DFT results

Task: estimate the HSE06+BSE result for BBaF2GaO3 (space group P63/m).
Answer: lowest direct exciton binding energy 0.974 eV and n(589 nm) with excitonic effects 1.759

Task: estimate the SOGGA result for Cu2NiW (space group Pmmm).
Answer: Debye temperature (elastic) 337.7 K

Q: What does DFT-r2SCAN give for GeO4Zr (space group Cmmm) (biaxially strained by -1.5% in the (001) plane)?
A: The volume is 11 Å³/atom.
In the lab, unstrained GeO4Zr (I41/a) shows a volume of 10.41 Å³/atom (diffraction).

Task: estimate the r2SCAN+D3(BJ) result for HRbS (space group Cmcm) (biaxially strained by +1% in the (001) plane).
Answer: strain energy 0.361 meV/atom and ⟨σ_∥⟩ (tension positive) 0.226 GPa

Q: What does DFT-r2SCAN give for CGaTa2 MAX phase (biaxially strained by +1.2% in the (0001) plane)?
A: The lattice parameter a is 3.144 Å, the lattice constant c is 13.39 Å, the mass density is 12.86 g/cm³, the average nearest-neighbor distance is 2.338 Å, the d_min(Ta–first shell) is 2.184 Å and the first-shell Ta bond distance (max.) is 2.184 Å.
Measurements on unstrained CGaTa2 (MAX phase, P63/mmc) find a = 3.1, c = 13.57 Å. Measurements on unstrained CGaTa2 (P63/mmc) find a density of 13.05 g/cm³ (theoretical density from lattice parameters).

Task: estimate the DFT-r2SCAN result for FeB-type HfSi (space group Pnma) (at 7.5 gigapascals).
Answer: calculated electronic band gap 0.0 eV

Q: What does DFT-r2SCAN give for AgCuSi (space group F-43m)?
A: The electron-phonon resistivity at 300 K is 7 uOhm cm.

Task: estimate the TM result for AlGaN3Sc (space group P3m1) (biaxially strained by -1.5% in the (0001) plane).
Answer: calculated electronic band gap 1.3 eV

Task: estimate the DFT-PBEsol result for AgCsO3Sn2 (space group C2).
Answer: formation energy per atom -1.0 eV/atom

Task: estimate the DFT-r2SCAN result for BiK2O6Ta (space group Fm-3m).
Answer: volume 13 Å³/atom

Q: What does DFT-r2SCAN give for Ge5SSeTe3 (space group R3m) (remark: without LO-TO splitting)?
A: The ω_max(Γ) is 300 cm⁻¹.

Task: estimate the HSE06+D3(BJ) result for BrIO2Y2 (space group P4mm).
Answer: calculated electronic band gap 4.6 eV

Q: What does DFT-PBEsol give for HfO2 (space group P42/nmc) (at 7.5 GPa)?
A: The volume is 10 Å³/atom.
Measurements on HfO2 (P21/c) at ambient pressure find a volume of 11.53 Å³/atom (diffraction).

Q: What does DFT-PBEsol give for Sr2YLuAg2Se6 (space group Cm) (remark: doubtful)?
A: The mean clamped-ion dielectric constant is 8.267 and the direction-averaged n(0) is 2.875.

Task: estimate the DFT-r2SCAN result for Al3CoNiRu (space group P4mm) (+2% biaxial strain in (001), no Poisson relaxation).
Answer: phonon-limited in-plane resistivity ρ_ab at 300 K 9.715 uOhm cm, phonon resistivity ρ_ph parallel to c at T = 300 K 10.24 uOhm cm, e-ph coupling constant 0.151 and electron mean free path λ (300 K) 22.13 nm

Q: What does rMS-RPBEl give for AsGa2Sb (space group P4/nmm)?
A: The volume is 21 Å³/atom.